Computed values

At the HSE06, with r2SCAN's spin-orbit correction level, Cd₄TeS₃ (I4̄2m, tetragonal) (wavelength: 608, thickness: 2500, diameter: 30, bias: 5, gap: HSE06, bands: semilocal) shows a calculated bandgap of the photodiode absorber of 1.72 eV. According to r²SCAN, Na₃YSi₆O₁₅ (C2/m, monoclinic) has an average volume per atom of 13.4 Å³/atom. At the r2SCAN+U level, MgNiP₄O₁₂ (C2/c, monoclinic) (remark: without scattering by spins) shows a κ_L along a at room temperature (BTE, r2SCAN+U) of 2.49 W/m·K, a b-axis lattice thermal conductivity κ_l at room temperature from Boltzmann transport theory at the r²SCAN+U level of 2.88 W/m·K, a phonon thermal conductivity in the c direction at room temperature from the BTE with r2SCAN+U force constants of 2.39 W/m·K, a largest principal value of the r2SCAN+U BTE lattice thermal conductivity tensor at room temperature of 2.88 W/m·K and a κ_l,avg (300 K, isotopically pure, BTE, r²SCAN+U) of 2.58 W/m·K. According to r²SCAN, CaYO(BO₃) (Pnma, orthorhombic) has a density of 3.77 g/cm3, a formation energy ΔE_cp relative to the most competing phases of -8 meV per atom and a cohesive energy E_c of 6.78 eV per atom. Experimentally, LuGa3 (Pm-3m) has a formation enthalpy of -209 kJ/mol (high-temperature direct synthesis calorimetry). According to r²SCAN, L12 LuGa₃ has an E_f of -0.50 eV per atom. At the r2SCAN, for the best-conducting or the mean polarisation level, Li₂Cu₇Zn₃ (Fmmm, orthorhombic) shows a lowest plasmon energy for the most conductive or the average polarisation of 10.49 eV. At the r²SCAN level, a (101̄2)-oriented MgIr₂ surface (P6₃/mmc, hexagonal) shows a surface energy of 1.93 J/m^2. According to r²SCAN, Pd7B3 (P63mc) has an average volume per atom of 12.3 Å³/atom. According to r2SCAN+rVV10, a (100)-oriented La₂GeTe₄ surface (C2/m, monoclinic) has a surface energy of 0.21 J/m^2. According to HSE06, Cu₂InAlSe₄ (I4̄, tetragonal) has a calculated minimum direct energy gap of 1.51 eV and a calculated band gap in the presence of spin-orbit coupling of 1.43 eV. According to HSEsol, of the electrons alone, at long wavelengths, Na₂PbBr₄ (Cmmm, orthorhombic) has a refractive index anisotropy (Δn) of 0.148 and an index of refraction of 1.826. At the PBEsol, from the optical spectrum level, Ti₅CuGa₃ (P6₃/mcm, hexagonal) (wavelength: 555, thickness: 200) shows a plasma frequency of the conduction electrons of 2.89 eV.